- Cs3FeBr5 in I4/mcm, Ga substituting for Fe, 1 in 4: r2SCAN cell length a 9.659 Å, c-axis lattice parameter 15.38 Å, ⟨d$_{NN}$⟩ (dopant site, 4-fold coordination) 2.371 Å, per-atom volume change ΔV/V$_0$ 0.510 %
- Ag$_2$SiTe$_3$ in No. 14, $\mathrm{v_{Si}}^{×}$ defect, 24 atoms/cell: PBEsol average outward displacement of the defect's nearest neighbors -0.275 Å, maximum change in position of a host atom 0.987 Å
- TiIrZn$_2$ in No. 216, (110)-oriented surface, 8.6-Å-thick slab: HISS+SOC (remark: doubtful: the cells may differ in a second way, such as a distortion that only some of them made, so their differences needn't come from the stated change) DOS within ~0.2 eV of E$_F$ 0.372 states/eV per atom
- In$_3$Al$_2$P$_4$As in No. 5: WC theoretical band gap E$_g$ 1.22 eV
- CdInGaO$_4$ in No. 8, $\mathrm{Cu_{Cd}}$ defect, 1 in every 4 substituted: HSE06 theoretical largest gap near E$_F$ 2.009 eV, theoretical E$_{LUMO}$ − E$_{HOMO}$ 2.009 eV, total spin magnetic moment of the cell 1 Bohr magnetons, maximum local spin moment 0.763 Bohr magnetons
- CaCl$_2$, (101)-oriented film, thickness ~14 Å, Br replacing the outermost Cl atoms: HISS electron affinity 1.95 eV
- Ta$_4$GeSi in No. 124, (101)-oriented surface, 7.9-Å-thick slab: r²SCAN+SOC (remark: doubtful: it includes the strain energy of another functional's geometry) specific surface energy 2.54 J m-2
- Ti$_3$IrRh$_2$ in No. 123, $\mathrm{Nb_{Ti}}$ defect (next to 8 Rh and 4 Ti), 1 in every 12 substituted: r2SCAN DOS within ~0.4 eV of E$_F$ 0.905 states/eV per atom
- SrScPd$_2$Al in No. 119, (100)-oriented surface, 8.5-Å-thick slab: vdW-DF (remark: doubtful) DOS within ~0.2 eV of E$_F$ 0.756 states/eV per atom
- In$_2$GaN$_3$ in No. 20, $\mathrm{v_{N}}^{×}$ defect (next to 2 Ga and 2 In), 24-atom simulation cell, with respect to the elemental phases: PBEsol E$_{form}$ 1.99 eV
- rock-salt SnSe in No. 225, $\mathrm{Ru_{Sn}}$ defect, 1 in every 16 substituted: PBEsol (remark: doubtful) substitutional energy 2.33 eV
- Nb4Ru in C2/m: HSE03+SOC DOS within ~0.2 eV of E$_F$ 0.638 states/eV per atom
- RbTlZn$_2$Sb$_2$ in No. 164: r2SCAN cell length a 4.529 Å, c-axis lattice parameter 10.67 Å
- tetragonal SrZrO3 in I4/mcm: MS-B86bl volume per atom 14.2 Å³ per atom [experimental value: SrZrO3 (Pnma): volume = 13.79 Å³/atom (diffraction)]
- Cd$_2$GeAs$_4$ in No. 62, $\mathrm{In_{Ge}}$ defect, 1 in every 4 substituted: PBEsol substitutional energy 0.32 eV
- fluorite-type PtIn$_2$, $\mathrm{Sb_{Pt}}$ defect, 1 in every 8 substituted: OFR2 DOS within ~0.4 eV of E$_F$ 0.348 states/eV per atom
- Ir$_4$Cu$_3$O$_{12}$ in No. 204: HSE12 DOS within ~0.4 eV of E$_F$ 0.341 states/eV per atom
- HfTi$_3$C$_2$N$_2$ in No. 160, (11$\bar{2}$0)-oriented surface, 7.7-Å-thick slab: r²SCAN+SOC (remark: doubtful: it includes the strain energy of another functional's geometry) specific surface energy 3.27 J m-2
- eta-Ti$_4$Cu$_2$O, $\mathrm{H_{O}}$ defect, 1 in every 4 substituted: r2SCAN substitutional energy 5.64 eV
- RbAgGaF$_6$ in No. 5: OFR2 (remark: doubtful: it includes the strain energy of another functional's geometry) formation energy -2.15 eV/atom
- InGa$_5$AlSb$_7$ in No. 8, $\mathrm{Al_{i}}^{×}$ defect, 28 atoms/cell: PBEsol theoretical E$_{LUMO}$ − E$_{HOMO}$ 0.000 eV
- CuCd$_6$InO$_8$ in No. 111: BLYP DOS within ~0.4 eV of E$_F$ 0.311 states/eV per atom, spin polarization ratio near the Fermi energy -27.45 %, maximum local spin moment 0.218 Bohr magnetons
- CsGdTe$_4$ in No. 125, (100)-oriented surface, 6.8-Å-thick slab: r2SCAN maximum local spin moment 6.809 Bohr magnetons
- SnSi$_2$Ge$_3$ in No. 9, $\mathrm{v_{Sn}}^{×}$ defect, 36-atom simulation cell, with respect to the elemental phases: HSE06 (remark: doubtful: it includes the strain energy of another functional's geometry) E$_{form}$ 3.34 eV
- EuPtGe3 in I4mm: HSE06 maximum local spin moment 6.944 Bohr magnetons
- CsPS3 in Immm, neutral Cs vacancy, 40-atom cell, from the pure elements: MACE-MPA-0 (machine-learned potential) E$_{form}$ 2.98 eV
- Al₄GaInAs₆ in P3m1, neutral missing arsenic atom (site 3 of 6), periodic cell with 48 atoms: HSE06 theoretical E$_{LUMO}$ − E$_{HOMO}$ 0.000 eV
- double perovskite In$_2$MnNiO$_6$, (010)-oriented surface, 5.3-Å-thick slab: PBEsol+DMFT largest long-lived d-shell local moment in the paramagnetic state 2.920 Bohr magnetons, maximum short-time (τ = 0) d-shell moment 3.123 Bohr magnetons
- BaGa$_2$O$_4$ in No. 182: WC (remark: doubtful) directionally averaged hole effective mass (harmonic mean) 2.063 m_0
- MnFe$_2$Co$_2$ in No. 156: MEAM (force field) elastic stiffness c44 48.66 GPa, ν (Hill average) 0.356
- EuAl$_3$B$_4$O$_{12}$ in No. 155: r2SCAN maximum local spin moment 6.110 Bohr magnetons
- YSc5InN7 in R3m, neutral Y-on-Sc antisite (site 2 of 5), 42-atom cell: r²SCANh theoretical largest gap near E$_F$ 1.293 eV, theoretical E$_{LUMO}$ − E$_{HOMO}$ 1.293 eV